Simulation summary

Calculations on Sr₂ScRuO₆ [P4/mmm] (P4/mmm order with 33% unlike pairs) with DFT (PBEsol) yield a mean density of states in a window of roughly ±0.4 eV centred on EF of 0.560 states/eV per atom and a relative energy E_rel (reference: Fm3̄m ordering) of 106.4 meV per atom. With HISS, we obtain for Rh (+1% biaxial strain in the (110) plane) a theoretical band-gap energy of 0.00 eV. In experiments on unstrained Rh (Fm-3m), the band gap is 0 eV (a metal, no gap). Calculations on YHgPb [P6₃mc] with MACE-MPA-0 (machine-learned potential) (remark: doubtful: it relaxed to a cell whose proportions differ from the given one's by over 8%; without LO-TO splitting) yield an ω_max(Γ) of 128 1/cm. Calculations on H₈Ni₃P₂O₁₂ [P2₁/c] with PBEsol+U yield a max. atomic spin moment ms of 1.834 Bohr magnetons. Calculations on Y₂CoNi₄Si₃ [P4̄m2] with PBEsol+DMFT yield a max. long-lived d moment (PM state) of 1.070 Bohr magnetons, a maximum equal-time d-shell moment of 1.662 Bohr magnetons and a quasiparticle mass enhancement 1/Z of 2.124. With WC, we obtain for Sr₂Pd₄As₃Sb [P4̄m2] a mean density of states in a window of roughly ±0.2 eV centred on EF of 0.517 states/eV per atom. With DFT (PBEsol), we obtain for MgZn4S3Se2 [I-4m2] an elastic modulus C13 of 56.73 GPa, an elastic modulus C33 of 93.64 GPa, an elastic modulus C44 of 34.35 GPa, a polycrystalline Poisson's ratio ν (Hill average) of 0.326, a longitudinal wave velocity of the polycrystalline aggregate of 4.958 km s⁻¹ and an aggregate shear-wave velocity VS of 2.519 km s⁻¹. With DFT-LDA, we obtain for La₄Te₃ [R3̄m] a mean atomic volume of 34.1 Å³ per atom.